Q: What does r2SCAN+rVV10 give for Al2VTe4 (space group P-3m1)?
A: The volume per atom is 29.9 A^3/atom.

Task: estimate the r²SCAN result for GaAl2(PO4)3 (space group C2).
Answer: compression modulus 37 GPa

Task: estimate the r2SCAN+rVV10 result for NaGdCl4 (space group P-1).
Answer: shear modulus μ 13 GPa and Young's modulus 34 GPa

Task: estimate the r2SCAN+rVV10 result for Na2GaH5 (space group C2/c) (remark: the crystal is unstable).
Answer: average energy required to remove all H2 0.16 eV per molecule

Q: What does r²SCAN give for Y6Ir5 (space group I4/mmm)?
A: The volume per atom is 21.6 A^3/atom.

Task: estimate the r²SCAN result for MgZr4O9 (space group C2/m).
Answer: heat of formation -3.57 eV/atom

Q: What does r2SCAN+DMFT at 600 K with a fixed double counting, paramagnetic give for Ti4N (space group Cmmm)?
A: The DMFT gap in the paramagnetic phase is 0.0 eV, the effective mass enhancement from dynamical mean-field theory is 1.17, the Sommerfeld constant per formula unit calculated within DMFT is 6.5 mJ/(mol K²), the instantaneous on-site magnetic moment m_inst (DMFT) is 1.588 Bohr magnetons and the long-time μ_loc (DMFT) is 0.11 Bohr magnetons.

Task: estimate the r²SCAN result for Fe8Co2Cu (space group C2/m).
Answer: heat of formation -0.03 eV/atom

Task: estimate the r²SCAN result for Cr8Rh (space group I4/mmm).
Answer: largest atomic magnetic moment 2.61 Bohr magnetons, net magnetization 0.00 T, magnitude of the spin polarization at the Fermi level 0.00 % and ferromagnetic stabilization energy relative to the lowest competing magnetic order -301 meV per magnetic atom

Q: What does HSE06 give for Mg2TeSe (space group R3m)?
A: The calculated minimum direct band gap is 2.61 eV and the calculated Eg^SOC is 2.32 eV.

Q: What does r²SCAN give for Ta4Fe3 (10-12) (space group P6/mmm)?
A: The surface formation energy is 2.82 J/m².

Task: estimate the revTPSS result for Ti3Mn2Ag (space group P4/mmm).
Answer: calculated density 7.04 g cm⁻³ and DOS(EF) 0.63 per eV per atom

Q: What does r²SCAN give for perovskite CaHfS3?
A: The heat of formation is -2.04 eV/atom.

Q: What does r²SCAN give for AlZr4N3 (space group P63/mmc)?
A: The volume per atom is 14.2 A^3/atom.

Task: estimate the r²SCAN result for Ba3Hf2O7 (space group I4/mmm).
Answer: compression modulus 135 GPa

Q: What does HSE06 give for Ca2V3O8 (space group C2/m)?
A: The calculated minimum direct band gap is 2.72 eV, the calculated density is 3.85 g cm⁻³ and the energy relative to the most stable decomposition products is 31 meV/atom.

Task: estimate the r²SCAN result for V3GaN (space group Cmcm) (spin polarization neglected).
Answer: compression modulus 203 GPa

Task: estimate the r²SCAN result for MnBe3 (space group P4/mmm).
Answer: calculated density 3.93 g cm⁻³, energy relative to the most stable decomposition products 72 meV/atom, crystal binding energy relative to isolated atoms 3.77 eV/atom and DOS(EF) 0.32 per eV per atom

Q: What does PET-OMat give for TiFeSb (space group F-43m) (temperature: 1600)?
A: The thermal expansion anisotropy (α_max − α_min along the cell axes) from 300 K to 1600 K in MD with a universal potential is 0.0 ppm/K.

When YCl3 (C2/m) is measured, the volume is 31.05 Å³/atom (diffraction).
Task: estimate the r2SCAN+rVV10 result for YCl3 (space group C2/m).
Answer: volume per atom 30.0 A^3/atom

Q: What does HSE06 give for Pd4AgTe (space group P21/m)?
A: The calculated VBM–CBM gap is 0.00 eV.

Task: estimate the r²SCAN result for Ni2GaO4 (space group Fd-3m).
Answer: largest atomic magnetic moment 1.33 Bohr magnetons, net magnetization 0.51 T, magnitude of the spin polarization at the Fermi level 100 % and ferromagnetic stabilization energy relative to the lowest competing magnetic order 8 meV per magnetic atom

Task: estimate the r²SCAN result for Ti4GaN2 (space group Cmcm).
Answer: heat of formation -1.38 eV/atom

Q: What does r²SCAN give for inverse Heusler Fe2CoGa (110)?
A: The surface formation energy is 1.95 J/m².

Task: estimate the r2SCAN+rVV10 result for CsBaBi (space group F-43m).
Answer: volume per atom 47.5 A^3/atom

Q: What does r²SCAN give for K2LiGaF6 (111) (space group Fm-3m) (remark: may be polar)?
A: The surface formation energy is 1.02 J/m².

Q: What does r2SCAN+U give for ScV2O6 (space group Cm)?
A: The calculated VBM–CBM gap is 0.65 eV.

Q: What does r²SCAN give for Sr2La2MgMnO8 (space group Pmm2)?
A: The heat of formation is -3.15 eV/atom.

Q: What does r²SCAN give for AcB6 (space group Pm-3m)?
A: The heat of formation is -0.61 eV/atom.

When Mg3V2O8 (Cmce) is measured, the optical gap is 3.85 eV (fundamental absorption boundary, optical absorption).
Task: estimate the HSE06 result for Mg3V2O8 (space group Cmce).
Answer: calculated minimum direct band gap 5.00 eV

Q: What does r²SCAN give for the (11-1) surface plane of YScO2(O2) (space group Cm)?
A: The surface formation energy is 0.91 J/m².

Task: estimate the r²SCAN result for Ti3O (space group P-31c).
Answer: compression modulus 166 GPa